Calculated properties

[PET-OMAD-S (machine-learned potential)] ZrMoN2 (space group P-6m2): average volume per atom = 10.7 Å3/atom
[DFT-PBE] Si3P4 (space group P63/m), under an applied pressure of 2 GPa: average volume per atom = 21.2 Å3/atom
[DFT-PBEsol] OsTe2 (space group Pa-3): average volume per atom = 21.8 Å3/atom; vs observed: volume 21.81 Å³/atom (diffraction)
[DFT-PBE] LaCoS3 (space group R3m), at 4.5 GPa: average volume per atom = 17.6 Å3/atom